Simulation summary

[r2SCAN] V2SnSrO8 in C2/c: volume per atom = 15 Å³/atom
[r2SCAN] MgNi4B in P6/mmm: volume per atom = 11 Å³/atom
[r2SCAN] InFeCe3S7 in P63: volume per atom = 23 Å³/atom; vs observed: volume = 22.76 Å³/atom (173 K, diffraction)
[r2SCAN] KCsTeF6 in P3: volume per atom = 20 Å³/atom
[r²SCAN+U] WNaKF6 in P-31c: volume per atom = 17 Å³/atom
[r²SCAN+rVV10] NbBaTlSe4 in P21/m: volume per atom = 32 Å³/atom
[r²SCAN+rVV10] GdPbLiSe3 in C2/m: volume per atom = 25 Å³/atom
[r2SCAN] Y3ZnAl2 in P4/mmm: volume per atom = 23 Å³/atom
[r²SCAN+rVV10] C10H14FN5O5 in P21: volume per atom = 9 Å³/atom
[r²SCAN+rVV10] C15H8O7S in P-1: volume per atom = 10 Å³/atom
[r²SCAN+rVV10] TiN4O12 in P21/c: volume per atom = 12 Å³/atom; vs observed: volume = 13.18 Å³/atom (diffraction)
[r2SCAN] AuNi6La12 in Im-3: volume per atom = 27 Å³/atom
[r2SCAN] tetragonal Nb5Ge3: volume per atom = 17 Å³/atom
[r2SCAN] Ga3Cu4La2Ge in P-4m2: volume per atom = 18 Å³/atom
[r2SCAN] GaRaAtO6 in P312: volume per atom = 16 Å³/atom
[r2SCAN] Al2Rh4FeSc in P4/mmm: volume per atom = 14 Å³/atom
[r²SCAN+rVV10] CdBa2AsP in Cmc21: volume per atom = 31 Å³/atom
[r2SCAN] ErCl3O12 in P63/m: volume per atom = 13 Å³/atom; vs observed: volume = 12.81 Å³/atom (diffraction)
[r2SCAN] Ga4InAg8 in C2/m: volume per atom = 17 Å³/atom
[r2SCAN] RhNiSi in Pnma: volume per atom = 12 Å³/atom
[r²SCAN+U+rVV10] VHgCsBr6 in C2: volume per atom = 37 Å³/atom
[r2SCAN] BaPb in Cmcm: volume per atom = 42 Å³/atom
[r2SCAN] La5CrPb3 in P-62m: volume per atom = 33 Å³/atom
[r²SCAN+U+rVV10] Cu2BrCl3 in C2/m: volume per atom = 22 Å³/atom